At the r²SCAN+rVV10 level, ZnSe [I4/mmm] shows a density of states within about 0.2 eV of the Fermi level of 0.094 states/eV per atom.

At the LDA (VWN) level, Sn2HgSeTe2 [Imm2] shows a density of states within about 0.2 eV of the Fermi level of 0.449 states/eV per atom.

At the r2SCAN meta-GGA level, V2CrSi6 [C222] (+3% biaxial strain in the (100) plane) shows a density of states within about 0.2 eV of the Fermi level of 0.597 states/eV per atom and a mean in-plane stress, positive in tension of 12.81 GPa.

According to DFT-LDA, tetragonal Mg3TiRh4 [#123] (+3.6% uniaxial strain along [001]) has a density of states within about 0.2 eV of the Fermi level of 0.398 states/eV per atom.

According to r2SCAN meta-GGA, orthorhombic HfTiV2N4 [#25] has a density of states within about 0.2 eV of the Fermi level of 0.593 states/eV per atom.

At the r2SCAN meta-GGA level, cubic CoCu4In [#216] (+1.6% biaxial strain in the (001) plane, other dimensions held) (remark: doubtful: the average over energy may be far from the value at the Fermi level itself, and can even change the other way) shows a density of states within about 0.2 eV of the Fermi level of 0.833 states/eV per atom.

At the BEEF-vdW level, Mg3VNi4 [R-3m] (-1.6% uniaxial strain along [11-20]) shows a density of states within about 0.2 eV of the Fermi level of 0.813 states/eV per atom.

According to r2SCAN meta-GGA, orthorhombic PdPt5Ge3 [#38] has a density of states within about 0.2 eV of the Fermi level of 0.210 states/eV per atom.

At the revTPSS level, 1T-platinum ditelluride (+1% biaxial strain in the (0001) plane) shows a density of states within about 0.2 eV of the Fermi level of 0.420 states/eV per atom, an energy relative to the unstrained cell of 2.353 meV/atom and a mean in-plane stress, positive in tension of 1.505 GPa.

According to PBEsol+SOC, tetragonal MoCo3 [#139] has a density of states within about 0.2 eV of the Fermi level of 1.019 states/eV per atom, a largest spin moment on one atom of 0.912 μB and a largest orbital moment on one atom, in size of 0.047 μB.

According to HSE06 hybrid DFT, Cd3NbAu4 [P4/mmm] (on the lattice of Mg3NbAu4) has a density of states within about 0.2 eV of the Fermi level of 0.362 states/eV per atom.

At the DFT (PBEsol) level, InSnSb [F-43m] shows a density of states within about 0.2 eV of the Fermi level of 0.683 states/eV per atom and a mean Fermi velocity of 8.954 10⁵ m/s.

At the r²SCAN+rVV10 level, W [Fd-3m] (+2.25% biaxial strain in the (001) plane, other dimensions held) shows a density of states within about 0.2 eV of the Fermi level of 1.405 states/eV per atom.

At the MS-B86bl level, L12 Ni3Sn [#221] (+2.4% uniaxial strain along [001], other dimensions held) (remark: doubtful: the average over energy may be far from the value at the Fermi level itself, and can even change the other way) shows a density of states within about 0.2 eV of the Fermi level of 0.684 states/eV per atom.

According to HSE06 hybrid DFT, zirconium tin carbide MAX phase has a density of states within about 0.2 eV of the Fermi level of 0.307 states/eV per atom, a shear modulus (Hill average) of 91.68 GPa, a Young's modulus (Hill average) of 226.1 GPa, an elastic constant C11 of 250.4 GPa, an elastic constant C12 of 77.99 GPa and an elastic constant C13 of 88.78 GPa. In the lab, it shows a Young's modulus of 178 GPa.

At the DFT-LDA level, cubic PuRh3 [#221] (+3.6% biaxial strain in the (111) plane, other dimensions held) shows a density of states within about 0.2 eV of the Fermi level of 4.849 states/eV per atom and a mean Fermi velocity of 0.844 10⁵ m/s.

According to r2SCAN meta-GGA, tetragonal VTaCoSi2 [#119] has a density of states within about 0.2 eV of the Fermi level of 0.659 states/eV per atom, a spin polarisation near the Fermi level of 10.13 % and a largest spin moment on one atom of 2.321 μB.

At the DFT (PBEsol) level, tetragonal Ta4VMn5 [#123] shows a density of states within about 0.2 eV of the Fermi level of 0.307 states/eV per atom, a shear modulus (Hill average) of 113.1 GPa, a Young's modulus (Hill average) of 296.1 GPa, an elastic constant C11 of 495.4 GPa, an elastic constant C12 of 137.5 GPa and an elastic constant C13 of 139.9 GPa.

According to DFT-LDA, monoclinic Cu2MnGeS2Te2 [#5] has a density of states within about 0.2 eV of the Fermi level of 0.149 states/eV per atom, a spin polarisation near the Fermi level of 10.01 % and a largest spin moment on one atom of 4.385 μB.

At the rev-vdW-DF2+SOC level, tetragonal MnFe3S4 [#111] (on the lattice of MnFe3Se4) shows a density of states within about 0.2 eV of the Fermi level of 0.887 states/eV per atom, a largest spin moment on one atom of 2.051 μB and a largest orbital moment on one atom, in size of 0.071 μB.

At the vdW-DF-cx level, W3Si2 [P4/mbm] (+2% biaxial strain in the (001) plane) shows a density of states within about 0.2 eV of the Fermi level of 0.525 states/eV per atom.

According to DFT-LDA, hexagonal MoZrN2 [#187] has a density of states within about 0.2 eV of the Fermi level of 0.467 states/eV per atom.

According to optPBE-vdW, monoclinic ZrPt3Ge4 [#6] has a density of states within about 0.2 eV of the Fermi level of 0.547 states/eV per atom.

According to BLYP, Ti4B3C [Pm-3m] (on the lattice of Hf4B3C) has a density of states within about 0.2 eV of the Fermi level of 0.634 states/eV per atom.